GexSr1−xTe (x = 0.743) (#225), substitutionally disordered alloy by r²SCAN+rVV10 → average volume per atom 30.4 Å³ per atom
MoxCr1−xSi2 (x = 0.738) (#180), substitutionally disordered alloy by r²SCAN → average volume per atom 12.9 Å³ per atom
Ba3VAsO8 (#166), substitutionally disordered alloy by r²SCAN → average volume per atom 15.8 Å³ per atom
Ca3GeO0.75N0.25 (#221), substitutionally disordered alloy by r²SCAN → average volume per atom 21.1 Å³ per atom
YTixAl1−xO3 (x = 0.5) (#62), substitutionally disordered alloy by r²SCAN+U → average volume per atom 10.9 Å³ per atom
Cu2Cd0.333Mg0.667SiSe4 (#31), substitutionally disordered alloy by r²SCAN → average volume per atom 22.1 Å³ per atom
Pt(Te1−xSex)2 (x = 0.26) (#164), substitutionally disordered alloy by r²SCAN+rVV10 → average volume per atom 24.0 Å³ per atom
TiBr2F (#71) by r²SCAN+U+rVV10 → average volume per atom 23.2 Å³ per atom
AlxV1−xSb (x = 0.933) (#216), substitutionally disordered alloy by r²SCAN+rVV10 → average volume per atom 29.2 Å³ per atom
BiSbS3 (Pnma), random alloy by r²SCAN+rVV10 → average volume per atom 25.0 Å³ per atom
Ga7AlAs8 (#216) by r²SCAN → average volume per atom 22.8 Å³ per atom
C (#191) by r²SCAN+rVV10 → average volume per atom 9.3 Å³ per atom; vs observed: C (Fd-3m): volume 5.67 Å³/atom (293 K, diffraction)
ZnO0.933Te0.067 (F-43m), random alloy by r²SCAN → average volume per atom 12.5 Å³ per atom
(NbxBi1−x)2O5 (x = 0.875) (#15), substitutionally disordered alloy by r²SCAN → average volume per atom 12.2 Å³ per atom
BaxCa1−xO (x = 0.246) (#225), substitutionally disordered alloy by r²SCAN → average volume per atom 15.7 Å³ per atom
Y2BiGaS6 (#11) by r²SCAN+rVV10 → average volume per atom 25.2 Å³ per atom
La4Ga2O9 (P21/c) by r²SCAN → average volume per atom 16.3 Å³ per atom; vs observed: volume 16.34 Å³/atom (diffraction)
CrxMn1−xSi (x = 0.5) (#198), substitutionally disordered alloy by r²SCAN → average volume per atom 12.0 Å³ per atom
La3Ir0.75Nb0.25O7 (Cmcm), random alloy by r²SCAN → average volume per atom 14.7 Å³ per atom
Fr2ZrW3O12 (#5) by r²SCAN → average volume per atom 16.2 Å³ per atom
BaSixGe1−xO3 (x = 0.375) (#19), substitutionally disordered alloy by r²SCAN → average volume per atom 16.7 Å³ per atom
CuxAg1−xAlSe2 (x = 0.25) (#122), substitutionally disordered alloy by r²SCAN → average volume per atom 23.8 Å³ per atom
Ca4ZrN4 (#2) by r²SCAN → average volume per atom 17.0 Å³ per atom
In2Si0.7Ge1.3O7 (C2/m), random alloy by r²SCAN → average volume per atom 12.6 Å³ per atom
Gd4Zr3O12 (#2) by r²SCAN → average volume per atom 13.7 Å³ per atom
Ca4TiN4 (#2) by r²SCAN → average volume per atom 15.7 Å³ per atom; vs observed: volume 15.77 Å³/atom (diffraction)
PdO2 (#164) by r²SCAN+rVV10 → average volume per atom 11.1 Å³ per atom
Zr3AlC2 MAX phase (#194) by r²SCAN → average volume per atom 16.0 Å³ per atom
CdSn0.5Si0.5As2 (I-42d), random alloy by r²SCAN+rVV10 → average volume per atom 25.8 Å³ per atom
Zr5Si1.5Ga1.5 (#193), substitutionally disordered alloy by r²SCAN → average volume per atom 19.8 Å³ per atom
Sc0.75Mn0.25B2 (P6/mmm), random alloy by r²SCAN → average volume per atom 9.6 Å³ per atom
VW3 (#225) by r²SCAN → average volume per atom 15.2 Å³ per atom